DFT results

r2SCAN meta-GGA gives VMoF6 (#139) a density of states within about 0.4 eV of the Fermi energy of 1.004 states/eV per atom, a spin polarization near the Fermi level of -5.46 % and a highest spin moment of any atom of 0.396 μ_B.
PBEsol+D3(BJ)-ATM predicts that Sc3Au2Zn4 (C2/m) has a density of states within about 0.2 eV of the Fermi energy of 0.592 states/eV per atom.
DFT-LDA gives MgCd5S2Te4 (#156) an atomic volume of 29.3 Å^3/atom.
mBEEF gives CdRuGa (#63) (on the lattice of MgRuGa) a density of states within about 0.2 eV of the Fermi energy of 0.362 states/eV per atom.
HSE12 predicts that MgPdPtGe2 (#119) has a density of states within about 0.2 eV of the Fermi energy of 0.301 states/eV per atom.
GGA-PBEsol gives rhombohedral BiFeO3 (R3c) (+2% biaxial strain in the (11-20) plane, other dimensions held) a magnetization M of 0.00 μB per atom. Experiment gives BiFeO3 (perovskite) a saturation moment per atom of 0.01 μB (in a saturating field, 5 K, weak ferromagnetism of canted antiferromagnet, epitaxial film, SQUID magnetometry).
GW (G₀W₀@PBEsol) gives GeSe2 (#122) (on the lattice of GeS2) a calculated band gap of 1.62 eV. In experiments on unstrained GeSe2 (amorphous), the optical gap is 2.2 eV (optical absorption).
OFR2 gives TiVCr2N4 (#6) (remark: doubtful) a magnetization M of 0.48 μB per atom.
GGA-PBEsol gives Co2B (#140) (spins ferromagnetic) a lattice constant a of 4.901 Å, a length of lattice vector c of 4.176 Å, a ρ of 8.519 g/cm3 and a mean NN distance of 2.099 Å. Measurements on Co2B (I4/mcm) find a = 5.014, c = 4.215 Å and a density of 8100 kg/m³.
HSE06 hybrid DFT gives FeNiPt2 (#2) a formation energy per atom of -0.44 eV atom⁻¹.
r2SCAN meta-GGA gives Zr3Cr2Cu (#65) a ρ of 6.711 g/cm3, a mean NN distance of 2.837 Å, a lattice constant a of 4.738 Å, a length of lattice vector b of 14.29 Å, a length of lattice vector c of 3.224 Å and a mean Cr-site bond distance (CN = 8) of 2.888 Å.
GGA-PBEsol gives Cr8Co (I4/mmm) (-2.4% uniaxial strain along [100]) an atomic volume of 11.0 Å^3/atom.
PET-MAD-S 1.6 (machine-learned potential) gives Ta3WS6 (R3) (+1.6% uniaxial strain along [11-20]) an atomic volume of 17.5 Å^3/atom.
vdW-DF-cx gives CoZn (Pmmn) (on the lattice of PdZn) a density of states within about 0.2 eV of the Fermi energy of 0.935 states/eV per atom, an average band velocity magnitude at EF of 2.711 10⁵ m/s, a spin polarization near the Fermi level of -59.21 % and a highest spin moment of any atom of 1.537 μ_B.
rigid-ion Morse (force field) predicts that orthorhombic SrZrO3 (#62) (+1% biaxial strain in the (100) plane) has a strain energy Es of 2.360 meV atom⁻¹ and an average in-plane normal stress (+ tensile, − compressive) of 2.671 GPa.
PET-OMat-S (machine-learned potential) predicts that Hf3Zr5Zn2 (Amm2) has an atomic volume of 21.3 Å^3/atom.
LAK gives LaPdAs (#187) an atomic volume of 23.6 Å^3/atom.
GGA-PBEsol gives Sr3As2 (P-3m1) a me* of 0.42 m0.
SevenNet-0 (machine-learned potential) predicts that cubic RbNiF3 has a bulk modulus B of 71 GPa.
rev-vdW-DF2 predicts that ordered LaInSe0.5S2.5 (#8) has a directionally averaged hole effective mass (harmonic mean) of 0.766 m0.
HSE06 hybrid DFT gives Mg2MnCdSeTe3 (#6) (remark: not the ground state) a mean Mn-site bond distance (CN = 4) of 2.718 Å.
GGA-PBEsol gives NaLa2TlSe4 (#10) a calculated band gap of 1.27 eV.
r2SCAN meta-GGA predicts that Ti2Ru8Zn3InGa2 (#139) has a formation energy per atom of -0.26 eV atom⁻¹.
HSE06 hybrid DFT gives WMo2Te6 (C2/m) (+2.4% biaxial strain in the (001) plane, other dimensions held) a calculated band gap of 0.00 eV.
HSE06 hybrid DFT gives TiIrO4 (#109) a density of states within about 0.4 eV of the Fermi energy of 0.289 states/eV per atom.
r2SCAN+D3(BJ) predicts that Sn2TeS6 (#162) has a lattice constant a of 6.420 Å, a length of lattice vector c of 5.963 Å, a ρ of 4.349 g/cm3 and a mean NN distance of 2.584 Å.
WC predicts that ordered Ge0.75Si0.25 (#51) has a calculated smallest valence-to-conduction band gap at the same k-point of 0.513 eV.
SCAN gives ScBiO4 (#65) (+1% biaxial strain in the (010) plane) an E_onset (α = 10 μm⁻¹) of 2.329 eV, a 589 nm reflectivity of 19.66 %, an index of refraction at 589 nm of 2.531, an extinction coefficient at 589 nm of 0.366, an index of refraction at 193 nm of 2.424 and an extinction coefficient at 193 nm of 1.505.
DFT-LDA predicts that KNaLiAg3P2 (#160) has a calculated smallest valence-to-conduction band gap at the same k-point of 0.459 eV.
OFR2 gives Ir7Ge3Si (#187) a calculated band gap of 0.00 eV.
PET-OMAD-S (machine-learned potential) predicts that CsAgBr2 (#129) has a second-order elastic constant C44 of 4.35 GPa and an isotropic Poisson ratio (VRH) of 0.390.
HSE06 hybrid DFT gives Ni3Sn2Bi (#63) (remark: doubtful: it includes the strain energy of another functional's geometry) a formation energy per atom of -0.22 eV atom⁻¹.